Computed values

B2 RuAl by BLYP => cell volume per atom 14.0 Å³/atom [expt.: volume = 13.39 Å³/atom (diffraction)]
Cs3Bi2I6Cl3 in P-3m1 by DFT-r2SCAN => cell volume per atom 43.5 Å³/atom
scheelite-type CaMoO4 in I41/a, on the r2SCAN structure by AFQMC (remark: in a supercell of 12 atoms, carried to the infinite crystal by the RPA) => cell volume per atom 12.9 Å³/atom [expt.: volume = 12.98 Å³/atom (diffraction)]
orthorhombic ZnAs by r2SCANh => cell volume per atom 19.4 Å³/atom [expt.: volume = 19.49 Å³/atom (300 K, diffraction)]